Calculated properties

- tetragonal SrTiO3 (I4/mcm), Mo substituting for Ti, 1 in 8: DFT (LDA) computed largest spacing between adjacent energy levels near the Fermi level 1.470 eV, computed E<sub>gap</sub> (HOMO-LUMO) 0.000 eV [observed: undoped SrTiO3 (I4/mcm): band gap 3.2 eV (single crystal, 4.2 K, spectroscopic ellipsometry)]
- MgZn<sub>2</sub>O<sub>3</sub> (Amm2, No. 38): PBE0 computed largest spacing between adjacent energy levels near the Fermi level 3.625 eV, computed E<sub>gap</sub> (HOMO-LUMO) 3.625 eV [observed: MgZn2O3 (alloy, P63mc): band gap 3.99 eV (film, optical transmission)]
- La<sub>2</sub>FeZnC (P4/mmm, No. 123), nickel substitutional on zinc, 1 in every 6 substituted: HISS (remark: doubtful) net magnetic moment of the simulation cell (spin only) 12.46 μ_B
- VSnS<sub>2</sub>Se<sub>2</sub> (Cm, No. 8), antimony substitutional on selenium (next to 1 Sn and 2 V), 1 in every 12 substituted: DFT-r2SCAN (remark: doubtful: it includes the strain energy of another functional's geometry) substitution energy E<sub>sub</sub> 0.18 eV
- Sc2Sb (P4/nmm), (101) surface, 7.3 Å film: HISS+SOC (remark: doubtful) electron affinity 2.18 eV
- Hf<sub>2</sub>ZrVSe<sub>8</sub> (P2/m, No. 10), tantalum substitutional on hafnium (site 1 of 2), 1 in every 4 substituted: rVV10 unit-cell edge length a 6.447 Å, b 3.721 Å, c 12.30 Å, average bond length at the dopant site (6 nearest neighbors) 2.650 Å, relative variation of the volume per atom -0.152 %
- (100) Hf<sub>4</sub>VN<sub>4</sub> surface (I4/m, No. 87), film 10.3 angstroms in thickness: DFT-r2SCAN surface energy per unit area 2.13 J m⁻²
- Zn<sub>3</sub>SSe<sub>2</sub> (I-4m2, No. 119), arsenic substitutional on selenium, 1 in every 10 substituted: DFT-r2SCAN net magnetic moment of the simulation cell (spin only) 1 μ_B, maximum site-projected spin moment 0.258 μ_B